Computed values

ScFe6Ga6 (Immm, #71) was studied in DFT (PBE), where its cell volume per atom equals 14 Å3/atom. In experiments on it, the volume is 13.99 Å³/atom (diffraction).